DFT results

Cd3HgTe4 (P-43m) | Stillinger-Weber (force field) | volume 34 Å³ per atom
monoclinic ordered Al0.2In0.6Ga0.2P0.6As0.4 (Pm, No. 6) | MACE-MPA-0 (machine-learned potential) | volume 25 Å³ per atom
orthorhombic ordered Sn0.25Ge0.125Si0.625 (Amm2, No. 38) | GFN1-xTB (tight binding) | volume 25 Å³ per atom
tetragonal Cu1 Pt1 (P4/mmm, No. 123) | GGA-PBE | volume 14 Å³ per atom
monoclinic B1 Ga2 P3 (Cc, No. 9) | PET-MAD-S 1.6 (machine-learned potential) | volume 17 Å³ per atom
marcasite-type osmium diphosphide | revTPSS | volume 15 Å³ per atom; vs experimental value: volume = 14.64 Å³/atom (diffraction)
monoclinic ordered Al0.5In0.5B5As6 (Cm, No. 8) | GGA-PBEsol | volume 15 Å³ per atom
monoclinic As3 Ga5 N2 (C2, No. 5) | GGA-PBEsol | volume 17 Å³ per atom
In4P2AsSb (Pmm2) | GGA-PBE | volume 30 Å³ per atom
orthorhombic C1 N4 Si2 (Aea2, No. 41) | GGA-PBEsol | volume 13 Å³ per atom
monoclinic ordered Sn0.5Si4.5C (Cm, No. 8) | GGA-PBEsol | volume 16 Å³ per atom
tetragonal ordered In0.5Al0.375Ga0.125Sb (I-4m2, No. 119) | GGA-PBEsol | volume 32 Å³ per atom
orthorhombic Si1 W1 Zr1 (Ima2, No. 46) | MACE-MPA-0 (machine-learned potential) | volume 16 Å³ per atom
orthorhombic Ba2 Ge1 (Pnma, No. 62) | GGA-PBE | volume 40 Å³ per atom; vs experimental value: volume = 38.42 Å³/atom (diffraction)
rhombohedral Ag1 Na3 O2 (R-3c, No. 167) | GGA-PBE | volume 17 Å³ per atom; vs experimental value: Ag1 Na3 O2 (Ibam): volume = 14.74 Å³/atom (diffraction)
MgZnO2 (R-3m) | GGA-PBE | volume 10 Å³ per atom
Sc2AlGaO6 (Cm) | r²SCAN | volume 11 Å³ per atom
ScInGa2O6 (R3) | GGA-PBEsol | volume 11 Å³ per atom
Li3Ag2 (P4/mmm) | GGA-PBEsol | volume 16 Å³ per atom
monoclinic Bi1 Sb1 Se1 Te2 (C2/m, No. 12) | PBEsol+D3(BJ) | volume 30 Å³ per atom
orthorhombic Ge2 Si2 V1 W1 (Cmmm, No. 65) | GGA-PBE | volume 14 Å³ per atom
monoclinic Co1 Pt1 Si4 (C2/m, No. 12) | PET-OMat-S (machine-learned potential) | volume 14 Å³ per atom
diamond (carbon) | r²SCAN | volume 6 Å³ per atom; vs experimental value: volume = 5.67 Å³/atom (293 K, diffraction)
monoclinic Cd1 Mg1 O6 Zn4 (Cm, No. 8) | GGA-PBE | volume 13 Å³ per atom
cubic Au1 W1 (Pm-3m, No. 221) | GGA-PBEsol | volume 16 Å³ per atom
tetragonal Hf1 Nb1 O4 (I-4m2, No. 119) | PET-OMAD-S (machine-learned potential) | volume 13 Å³ per atom
orthorhombic As2 B1 Ga1 (Pmn21, No. 31) | PBEsol+D3(BJ) | volume 17 Å³ per atom
cubic Ca3 Pb1 (Pm-3m, No. 221) | GGA-PBE | volume 33 Å³ per atom
rhombohedral ordered InP0.6As0.4 (R3m, No. 160) | GGA-PBEsol | volume 27 Å³ per atom
B1 aluminium nitride | GGA-PBE | volume 8 Å³ per atom; vs experimental value: AlN (P63mc): volume = 10.43 Å³/atom (diffraction)
tetragonal Ag2 I4 In1 Tl1 (I422, No. 97) | WC | volume 32 Å³ per atom
tetragonal hafnium germanate (I-4m2, No. 119) | GGA-PBEsol | volume 12 Å³ per atom; vs experimental value: HfGeO4 (I41/a): volume = 10.34 Å³/atom (diffraction)